Simulation summary

SnIrZr (P-62c) was studied in r2SCAN, where its cell parameter a equals 7.344 Å and its length of lattice vector c equals 7.403 Å. Experimentally, it has a = 7.321, c = 7.322 Å (single crystal, single-crystal X-ray diffraction).
Pd4Pt5Rh (110) (P4/mmm) (slab thickness = 7.8 Å) was studied in r2SCAN, where its average nearest-neighbour interatomic distance equals 2.700 Å, its geometric slab thickness excluding atomic radii equals 5.964 Å and its shortest nearest-neighbor distance equals 2.648 Å.
Within LDA, As replacing P in ordered AlP0.2Sb0.8 (Cm) (sublattice concentration 1/5) (remark: doubtful: it includes the strain energy of another functional's geometry) is found to have a substitutional energy of 0.13 eV.
Within HSE12, I replacing Te (site 3 of 4) in Mo3TiTe8 (Pmm2) (sublattice concentration 1/16) is found to have a D(E) averaged from about 0.4 eV below to about 0.4 eV above EF of 0.149 states/eV per atom.
Within LDA, AlGa3InP5 (Cm) (remark: doubtful: it includes the strain energy of another functional's geometry) is found to have an E_f of -0.41 eV atom⁻¹.
GaCu4Pt (11-20) (P-3m1) (slab thickness = 8.3 Å) was studied in PBEsol, where its D(E) averaged from about 0.2 eV below to about 0.2 eV above EF equals 0.347 states/eV per atom.
Within optB88-vdW, ZnAuMg2Ba (100) (I4mm) (slab thickness = 6.7 Å) is found to have a WF of 3.35 eV.
Pb replacing Hg in HgO (P3221) (sublattice concentration 1/12) was studied in r²SCAN+rVV10, where its cell parameter a equals 3.572 Å, its length of lattice vector c equals 8.766 Å, its avg. dopant–NN distance (2 neighbors) equals 2.444 Å and its atomic volume change ΔΩ/Ω0 equals 0.441 %.
AlCu2Pt (I-4m2) was studied in SevenNet-l3i5 (machine-learned potential), where its E_f equals -0.50 eV atom⁻¹.
LaCaBa (100) (P4/nmm) (slab thickness = 7.8 Å) was studied in HSE06, where its D(E) averaged from about 0.2 eV below to about 0.2 eV above EF equals 1.240 states/eV per atom.
Within HSE06, InIr2W (P4/mmm) (remark: doubtful: it includes the strain energy of another functional's geometry) is found to have an E_f of -0.28 eV atom⁻¹.
Within HSE06, Be replacing Sn in α-SnS (Pnma) (sublattice concentration 1/16) is found to have a cell parameter a of 11.41 Å, a unit cell dimension b of 3.911 Å, a length of lattice vector c of 4.540 Å, an avg. dopant–NN distance (3 neighbors) of 2.033 Å and an atomic volume change ΔΩ/Ω0 of -0.038 %.
Within LDA, a (100)-oriented film of Al2Ti2Hf (ca. 7 Å thick, in the ordered crystal's own setting, outermost Al sites occupied by Mg) (remark: doubtful) is found to have a net magnetization of 0.00 μB/atom.
PdBaSbO6 (P312) was studied in r2SCAN, where its compression modulus equals 95 GPa.
Sn replacing In (site 2 of 2) in In3Ca9O2 (P-3m1) (sublattice concentration 1/6) was studied in PET-MAD-S 1.6 (machine-learned potential), where its substitutional energy equals -0.89 eV.
Within MACE-MPA-0 (machine-learned potential), neutral Sn on the S site (next to 4 Hg and 2 Sn) in HgSn2S3 (I4/mmm) (30 atoms per supercell, pure elements as reference) is found to have a formation enthalpy of -0.61 eV.